tetragonal Zr-Ag-Ga compound Zr₄AgGa (No. 97)
functional: HISS
theoretical band-gap energy: 0.0 eV

hexagonal Ir-Cu-Al compound IrCuAl₂ (No. 187), at the lattice parameters of NiCuAl₂
functional: r2SCAN+rVV10
theoretical band-gap energy: 0.0 eV

monoclinic KRbCdZn₂Se₄ (No. 8), at the lattice parameters of KRbMgZn₂Se₄
functional: DD-RSH-CAM+SOC
theoretical band-gap energy: 2.9 eV

monoclinic magnesium tin oxide MgSnO₃ (No. 11), biaxial ε∥ = +1.5%, (001) plane
functional: MVS
theoretical band-gap energy: 2.6 eV
lab value: MgSnO3 (phase not stated): optical gap = 3.38 eV (film, direct allowed, spray-deposited from 1:1 Mg:Sn solution, annealed at 500 C, Tauc plot)

trigonal cesium potassium lead fluoride CsKPbF₆ (No. 156), biaxial ε∥ = -2%, (0001) plane
functional: DD-RSH-CAM
theoretical band-gap energy: 9.2 eV

CuPt3Cd8 (Pm-3m)
functional: DFT-HSE06
theoretical band-gap energy: 0.0 eV

hexagonal barium tin telluride BaSnTe (No. 187)
functional: DFT-HSE06
theoretical band-gap energy: 0.0 eV

tetragonal europium aluminum gallium silicide EuAl₂GaSi (No. 107)
functional: DFT-r2SCAN
theoretical band-gap energy: 0.0 eV

trigonal Ti-Ru-Sn compound Ti₂Ru₃Sn (No. 164), at the lattice parameters of Sc₂Ru₃Sn
functional: DFT (LDA)
theoretical band-gap energy: 0.2 eV

ZrCu3S4 (P-43m)
functional: DFT-r2SCAN
theoretical band-gap energy: 0.0 eV

Y2Zn3Al (Cm)
functional: HISS
theoretical band-gap energy: 0.0 eV

cubic indium telluride InTe (No. 225), biaxial ε∥ = +1.2%, (111) plane
functional: DFT-HSE06
theoretical band-gap energy: 0.0 eV
lab value: unstrained InTe (I4/mcm): band gap = 0.22 eV (polycrystal, optical absorption)